First-principles data

SnGeO4 [I-4m2], (100) surface, 3.9 Å film by r2SCAN meta-GGA => IP 7.98 eV
β-Nb<sub>2</sub>N [#162] by DFT-LDA => E<sub>form</sub> -1.23 eV atom⁻¹; vs experiment: formation enthalpy = -255.6 kJ/mol, or -0.8832 eV/atom (298.15 K, combustion bomb calorimetry)
Si<sub>3</sub>H, two-dimensional structure by DFT (PBE) => CBM depth below vacuum 3.78 eV
monoclinic GaAl<sub>3</sub>PSb<sub>2</sub>As [#6], Te<sub>Sb</sub> (next to 4 Al), 1-in-8 replacement by r2SCAN meta-GGA (remark: doubtful) => energy of substitution 0.39 eV
monoclinic Li<sub>3</sub>Al<sub>2</sub>GaO<sub>6</sub> (lithium aluminum gallium oxide) [#12] by DFT (PBE) => E<sub>form</sub> -2.44 eV atom⁻¹
rhombohedral NiSnBr<sub>6</sub> (nickel tin bromide) [#146] by rev-vdW-DF2 => magnetic moment per atom 0.25 μB per atom
ScGaAl2O6 [R3], neutral Al interstitial, 40-atom cell by RPBE => calculated widest DOS gap near the Fermi level E<sub>F</sub> 2.747 eV, calculated electronic gap between occupied and empty levels 0.000 eV
orthorhombic InAl<sub>2</sub>Sb<sub>3</sub> (indium aluminum antimonide) [#44], (100) facet, d<sub>slab</sub> = 6.7 Å by DFT (PBEsol) => E<sub>vac</sub> − E<sub>F</sub> 4.85 eV
W2V2S5Te3 [Cm], neutral V vacancy (site 2 of 2), 24-atom cell by PBE+D3(BJ) => near-Fermi-level density of states (DOS, window half-width ≈ 0.4 eV) 0.517 states/eV per atom
monoclinic Bi<sub>3</sub>SbTe<sub>6</sub> [#8], two-dimensional structure, 1-layer slab by PBE+D3 => CBM depth below vacuum 4.25 eV
CrB-type CaSi [#63], (001) facet, d<sub>slab</sub> = 5.8 Å by DFT (PBE) => E<sub>vac</sub> − E<sub>F</sub> 3.12 eV
Ge3Si [R3m], (11-20) surface, 9.9 Å film, hydrogen-capped by r2SCAN meta-GGA => centre-to-centre vertical distance between the film's highest and lowest atoms other than hydrogen 7.938 Å, d<sub>min</sub> (non-H atoms only) 2.384 Å
hexagonal H<sub>4</sub>PF [#186] by HSE06@PBE => calculated E<sub>g</sub> 6.26 eV
MoSeTe [P-6m2], Bi substituting for Te, 1 in 8 by rev-vdW-DF2 => calculated electronic gap between occupied and empty levels 0.000 eV
monoclinic SnHf<sub>2</sub>GeO<sub>8</sub> [#3] by r2SCAN meta-GGA => E<sub>form</sub> -2.85 eV atom⁻¹
trigonal GeSi<sub>3</sub> [#156] by DFT (PBEsol) => lattice constant a 3.865 Å, cell length c 25.50 Å